crystal; symmetry; system; functional; remark; result; experiment
TaNiSi; F-43m; -; SevenNet-0 (machine-learned potential); -; "arithmetic mean of the Voigt and Reuss shear moduli 29.66 GPa; Hill Young's modulus E_H 83.78 GPa; elastic tensor component C11 232.4 GPa; elastic tensor component C12 122.4 GPa; elastic tensor component C44 19.11 GPa; VRH Poisson's ratio 0.412"; -
WMo3Te8; Imm2, orthorhombic; -; rev-vdW-DF2; doubtful; harmonic mean of the directional hole effective masses 1.521 m_e; -
Sr2CuB2O6; R-3m, rhombohedral; 12 GPa; DFT (PBE); -; "density of states N(E) averaged over approximately E_F ± 0.4 eV 0.193 states/eV per atom; spin polarization near E_F -83.08 %; largest local spin magnetic moment μ_spin 0.675 Bohr magnetons"; -
Co2Mn; I4/mcm, tetragonal; -; PET-OMat-S (machine-learned potential); without LO-TO splitting; highest-frequency Γ mode without LO–TO splitting 333 1/cm; -
Sr2RuSnO6; I4/m; +0.5% biaxial strain in the (100) plane; BLYP; not the ground state; "density of states N(E) averaged over approximately E_F ± 0.2 eV 0.438 states/eV per atom; spin polarization near E_F -99.53 %; largest local spin magnetic moment μ_spin 1.359 Bohr magnetons"; -
rutile SnO2; -; (001) in-plane biaxial strain of +0.8%; rigid-ion Morse (force field); -; atomic volume 12.1 Å^3/atom; unstrained SnO2 (P42/mnm): volume = 11.91 Å³/atom (diffraction)
Pb2SnTiO6; Fm-3m, cubic; under biaxial strain of -2.25% in the (001) plane, other dimensions fixed; r2SCAN+SOC; -; conduction-band effective mass 0.29 m_e; -
TiSi3O8; I-42d, tetragonal; I-4 ordering; r2SCAN meta-GGA; -; energy per atom referenced to the P-4m2 atomic arrangement -15.06 meV per atom; -
cubic SrTiO3; Pm-3m; -; PET-OMAD-S (machine-learned potential); -; atomic volume 11.8 Å^3/atom; volume = 11.85 Å³/atom (diffraction)
MgPb; P-6m2, hexagonal; -; revTPSS; -; atomic volume 26.2 Å^3/atom; -
Sn2HfGeSi2N8; Pm, monoclinic; (001) in-plane biaxial strain of -1.6%; DFT-LDA; -; "lattice parameter a 8.027 Å; b 3.100 Å; cell parameter along the c axis 8.252 Å; calculated density 5.968 g/cm^3; avg. NN distance r_NN 1.821 Å; smallest first-neighbour distance of germanium 1.800 Å"; -
V2S5; Cmmm, orthorhombic; 1.5 GPa; TPSS; -; net magnetization 0.13 μB/atom; -
PbZnSTe; R3m; -; DFT (PBEsol); -; atomic volume 29.3 Å^3/atom; -
SnSiO4; F-43m, cubic; -; DFT (PBEsol); -; conduction-band effective mass 0.47 m_e; -
Ta3SnS6; P63/mcm; -; PW91; doubtful: it includes the strain energy of another functional's geometry; ΔE_f -1.06 eV per atom; -
MoReS4; P-6m2, hexagonal; -; PBE+D3(BJ); -; atomic volume 17.0 Å^3/atom; -
CaMg3H8; Immm; -; r2SCAN0; -; computed min. direct gap 5.646 eV; -
In4SeS3; P1, triclinic; -; r2SCAN+D3(BJ); -; atomic volume 24.6 Å^3/atom; -
Sb4Se3Te3; -; sheet; revTPSS; -; conduction-band effective mass 0.11 m_e; -
MgSiO3; R32, rhombohedral; -; DFT (PBEsol); -; Debye temperature Θ_D from the average sound velocity 933.2 K; MgSiO3 (enstatite, Pbca): Debye temperature = 719 K
PdReS4; P2/m; -; DFT-LDA; -; bulk modulus 82 GPa; -
Cu6SnSb; Pmm2, orthorhombic; -; PET-OMAD-S (machine-learned potential); -; ΔE_f 0.02 eV per atom; -
In2BAs3; P3m1, trigonal; -; DFT (PBE); -; bulk modulus 58 GPa; -
V10Sn3Si3; P-62m; -1.2% biaxial strain in the (10-10) plane; SCAN; -; computed band gap 0.00 eV; -
SrCo4InO7; Cmc21; -; PBE+U; -; "lattice parameter a 6.311 Å; b 10.71 Å; cell parameter along the c axis 10.21 Å"; -
InGa2ScN4; P-42m, tetragonal; -; SevenNet-0 (machine-learned potential); -; bulk modulus 145 GPa; -
SrHgPBr; Pmm2; +1% uniaxial strain along [001]; DFT (PBE); -; wavenumber of the lowest-lying optical phonon at the Brillouin zone centre (negative if imaginary) 34.08 1/cm; -
LiTlSnP2; P-4m2, tetragonal; -; MACE-MPA-0 (machine-learned potential); -; "elastic tensor component C11 20.32 GPa; elastic tensor component C12 24.45 GPa; elastic tensor component C13 23.79 GPa; elastic tensor component C33 55.85 GPa; elastic tensor component C44 -4.16 GPa"; -
SbBPAs; R3m, rhombohedral; -; DFT (PBEsol); -; "DOS at E_F 0.195 states/eV per atom; mean Fermi speed 6.217 10⁵ m/s"; -
Al3As2Sb; I-4m2, tetragonal; (001) in-plane biaxial strain of -2%; DFT (PBE); -; "E_strained − E_unstrained 6.346 meV per atom; average in-plane stress (σ_xx + σ_yy)/2 (tensile > 0) -2.034 GPa"; -
LaBi2O4Cl; P4/mmm; +2.25% shear strain between [110] and [001]; PET-OMat-S (machine-learned potential); -; "E_strained − E_unstrained 0.145 meV per atom; shearing stress 0.121 GPa"; -
AuCuI2; P3m1; -; DFT (PBE); -; wavenumber of the lowest-lying optical phonon at the Brillouin zone centre (negative if imaginary) 17.71 1/cm; -